According to BEEF-vdW, a neutral titanium-site vacancy (VTi) (site 6 of 7) in MoTi<sub>7</sub>CN<sub>3</sub> in Cm (36 atoms/cell) has a density of states within about 0.4 eV of the Fermi energy of 0.621 states/eV per atom. According to hybrid DFT (HSE06), Sc9NbGe6 in P1 (middle pair) (remark: doubtful: the average over energy may be far from the value at the Fermi level itself, and can even change the other way) has a density of states within about 0.4 eV of the Fermi energy of 0.437 states/eV per atom. According to hybrid DFT (HSE06), Fe3Si in Fm-3m has a density of states within about 0.4 eV of the Fermi energy of 0.583 states/eV per atom, a spin polarisation in the vicinity of the Fermi level of -61.42 % and a max. atomic spin moment m<sub>s</sub> of 2.936 μB. As measured, it has an ordered moment of 1.2 μB (for Fe). At the HSE06+D3(BJ) level, a neutral F interstitial in Zr2WMoS8 in Pmm2 (24-atom cell) (remark: doubtful: the cell, or its vacuum, may be too small for this result) shows a density of states within about 0.4 eV of the Fermi energy of 0.291 states/eV per atom. At the rVV10 level, a neutral Te interstitial in Hf2SnS5Te in P3m1 (36-atom cell) (remark: doubtful) shows a density of states within about 0.4 eV of the Fermi energy of 0.128 states/eV per atom. At the DFT (PBEsol) level, a substitutional Zn impurity at the Ni site in nickel polonide in P6<sub>3</sub>/mmc (sublattice concentration 1/16) shows a density of states within about 0.4 eV of the Fermi energy of 0.619 states/eV per atom. According to mBEEF, a neutral vanadium vacancy defect (next to 1 Cr, 4 Mn and 9 V) in V<sub>4</sub>CrMn in P4/mmm (supercell of 24 atoms) has a density of states within about 0.4 eV of the Fermi energy of 1.033 states/eV per atom. At the hybrid DFT (HSE06) level, Ba6NiCu in P-31c shows a density of states within about 0.4 eV of the Fermi energy of 0.790 states/eV per atom. At the SOGGA level, NiMo<sub>3</sub>Al<sub>2</sub>B<sub>4</sub> in Cm shows a density of states within about 0.4 eV of the Fermi energy of 0.512 states/eV per atom and a mixing energy relative to Ni<sub>2</sub>AlB<sub>2</sub> and Mo<sub>2</sub>AlB<sub>2</sub> in the Cmmm structure of 76.39 meV per atom. At the DFT (r2SCAN) level, AgSb<sub>3</sub>Te<sub>4</sub> in I4/mmm shows a density of states within about 0.4 eV of the Fermi energy of 0.447 states/eV per atom. According to optB88-vdW, neutral antisite Au on the Zn sublattice in SrAuZn<sub>2</sub>Ga in I4mm (supercell of 25 atoms) has a density of states within about 0.4 eV of the Fermi energy of 0.457 states/eV per atom. According to r2SCAN+rVV10, Cr3Ni12Zn in P4/mmm has a density of states within about 0.4 eV of the Fermi energy of 1.092 states/eV per atom, a spin polarisation in the vicinity of the Fermi level of 28.43 % and a max. atomic spin moment m<sub>s</sub> of 2.691 μB. At the DFT (PBEsol) level, S substituting for C in TiNb3CN3 in Pm-3m (1 in 4) shows a density of states within about 0.4 eV of the Fermi energy of 0.415 states/eV per atom. According to r2SCAN+SOC, PdAu<sub>3</sub>Al in C2/m has a density of states within about 0.4 eV of the Fermi energy of 0.297 states/eV per atom. At the DFT (r2SCAN) level, a substitutional As impurity at the Sb site in Sc<sub>2</sub>SbSe in P-6m2 (sublattice concentration 1/12) shows a density of states within about 0.4 eV of the Fermi energy of 0.469 states/eV per atom. According to DFT (PBEsol), U<sub>2</sub>Ir<sub>2</sub>Sn in P4/mbm has a density of states within about 0.4 eV of the Fermi energy of 2.113 states/eV per atom, a spin polarisation in the vicinity of the Fermi level of 45.59 % and a max. atomic spin moment m<sub>s</sub> of 0.867 μB. At the DFT (PBEsol) level, a neutral Xe interstitial in Mg2TiGa in P4/mmm (32-atom cell) shows a density of states within about 0.4 eV of the Fermi energy of 0.602 states/eV per atom. According to DFT (r2SCAN), Nb substituting for Ti in TiPdGe in P31m (1 in 9) has a density of states within about 0.4 eV of the Fermi energy of 0.557 states/eV per atom. At the DFT (r2SCAN) level, a substitutional Pt impurity at the Cu site in Au<sub>2</sub>CuSn<sub>3</sub> in P2<sub>1</sub>/m (sublattice concentration 1/4) shows a density of states within about 0.4 eV of the Fermi energy of 0.336 states/eV per atom. According to v2-sregTM, hexagonal tungsten carbide has a density of states within about 0.4 eV of the Fermi energy of 0.151 states/eV per atom. At the DFT (r2SCAN) level, a neutral Bi-on-Se antisite in ScBiSe in P4/nmm (24-atom cell) shows a density of states within about 0.4 eV of the Fermi energy of 0.466 states/eV per atom. At the DFT (PBEsol) level, a substitutional Si impurity at the In site (site 1 of 3) in In<sub>5</sub>Sn<sub>3</sub> in P4/mmm (sublattice concentration 1/20) shows a density of states within about 0.4 eV of the Fermi energy of 0.478 states/eV per atom. At the DFT-LDA level, Ti<sub>3</sub>Mo<sub>2</sub>Al in P4/mmm shows a density of states within about 0.4 eV of the Fermi energy of 1.049 states/eV per atom. At the optB88-vdW+U level, LaCu<sub>2</sub>Sb<sub>2</sub>Se<sub>2</sub>O<sub>4</sub> in I4/mmm shows a density of states within about 0.4 eV of the Fermi energy of 0.257 states/eV per atom.